When MgMnGa (Imma, No. 74) is calculated with DFT-r2SCAN, the volume is 17 Å³ per atom. We ran DFT-r2SCAN on Ca2FePt7P3 (I-4m2) and found that its formation energy is -0.9 eV per atom. When Be3H4Cl2 (C2) is calculated with DFT-HSE06, the calculated band gap is 6.7 eV. We ran DFT-PBE on UCoGa5 (P4/mmm, No. 123) and found that its formation energy is -0.3 eV per atom. We ran DFT-PBE on Ba(OH)2·H2O (Pmc21) and found that its density is 3.54 g/cm³, its energy above competing phases is -3 meV/atom and its cohesive energy is 4.07 eV/atom. As measured, Ba(OH)2(H2O)1 (phase not stated) has a density of 3.74 g/cm³. When NiNb2O6 (P42/mnm) is calculated with r2SCAN+U, the formation energy is -2.6 eV per atom. When YInSe2 (R-3m, No. 166) is calculated with r2SCAN+rVV10, the volume is 28 Å³ per atom. We ran DFT-HSE06 on Ra2AgSb (Fm-3m, No. 225) and found that its calculated least direct gap is 0.91 eV. When RaYCuSe3 (Cmcm, No. 63) is calculated with DFT-HSE06, the calculated least direct gap is 2.15 eV. When Pt2SI2 (I41/amd) is calculated with rev-vdW-DF2, the density is 7.39 g/cm³ and the energy above competing phases is 60 meV/atom. When FeOF (Pmn21) (start: r²SCAN) is calculated with G0W0@r2SCAN, the band gap by G0W0 from r2SCAN is 3.00 eV, the least direct gap within one spin by G0W0 from r2SCAN is 3.07 eV, the splitting of the conduction edge between the spins by G0W0 from r2SCAN is 0.00 eV and the splitting of the valence edge between the spins by G0W0 from r2SCAN is 0.00 eV. We ran DFT-PBE on half-Heusler URhSb and found that its volume is 24 Å³ per atom. When CdHfO3 (Pnma) is calculated with DFT-r2SCAN, the calculated least direct gap is 3.09 eV. We ran DFT-r2SCAN on Li10Mn8Ni9Ge9 (I-4m2, No. 119) and found that its largest atomic moment is 3.75 μB, its magnetisation is 0.83 T, its size of the spin polarisation at Fermi level is 31 % and its lead of parallel spins over the best other order is 76 meV per magnetic atom. When NbIBr3 (Cm) is calculated with r2SCAN+rVV10, the formation energy is -0.9 eV per atom. When Rb2NaMoF6 (Fm-3m, No. 225) is calculated with DFT-r2SCAN, the volume is 16 Å³ per atom. As measured, it has a volume of 16.08 Å³/atom (diffraction). When Mn3CoSi (P213, No. 198) is calculated with DFT-PBE, the formation energy is -0.2 eV per atom. We ran DFT-PBEsol on U3Rh4Ge4 (Immm, No. 71) and found that its calculated band gap is 0.0 eV. When Na3Mn2O5 (P1) is calculated with r2SCAN+U, the density is 4.10 g/cm³. We ran DFT-r2SCAN on BaPd2Ge2 (I4/mmm) and found that its bulk modulus is 50 GPa. When Ba2DySbO6 (Fm-3m) is calculated with DFT-PBE, the volume is 15 Å³ per atom. When it is measured, the volume is 14.98 Å³/atom (diffraction). We ran PBE linear response, Monte Carlo on CaCu5-type YCo5 (transition: Curie) and found that its Curie temperature by linear response is 1097 K. Experimentally, YCo5 (P6/mmm) has a Curie temperature of 987 K. We ran DFT-r2SCAN on A15 Ta3Sb and found that its shear modulus is 92 GPa and its Young's modulus is 238 GPa. We ran DFT-r2SCAN on La3RhAu5 (P-62m, No. 189) and found that its density is 11.55 g/cm³, its energy above competing phases is 37 meV/atom, its cohesive energy is 4.64 eV/atom and its states at Fermi level is 0.67 per eV per atom. When BaCoS2 (P21/m) is calculated with DFT-r2SCAN, the net magnetic moment is 0.0 μB per atom. We ran DFT-HSE06 on PtGeS (Pca21, No. 29) and found that its calculated least direct gap is 1.96 eV. We ran r2SCAN+rVV10 on LiCu3S2 (C2/m, No. 12) and found that its density is 4.73 g/cm³, its energy above competing phases is 43 meV/atom and its cohesive energy is 3.86 eV/atom. We ran G0W0@r2SCAN on Ba2PBr (R-3m, No. 166) (gap: G0W0, wavelength: 450, thickness: 500) and found that its calculated band gap by G0W0 to which the spectrum is moved is 2.32 eV. We ran DFT-PBEsol on PbF2 (P-62c, No. 190) and found that its volume is 16 Å³ per atom. As measured, PbF2 (Fm-3m) has a volume of 17.38 Å³/atom (diffraction). When Pr4Ni3O10 (I4/mmm) is calculated with r2SCAN+U, the formation energy is -2.6 eV per atom. When MnBr2 (P2/m) is calculated with r2SCAN+rVV10 (remark: the magnetic order is undecided), the largest atomic moment is 4.48 μB, the magnetisation is 0.25 T and the lead of parallel spins over the best other order is -29 meV per magnetic atom. Experiment gives MnBr2 (trigonal, P-3m1) an ordered moment of 5 μB (for Mn, 1.35 K). When CoPtTe4 (C2/m, No. 12) is calculated with r2SCAN+rVV10, the density is 8.90 g/cm³, the energy above competing phases is 9 meV/atom, the cohesive energy is 3.83 eV/atom and the states at Fermi level is 0.28 per eV per atom.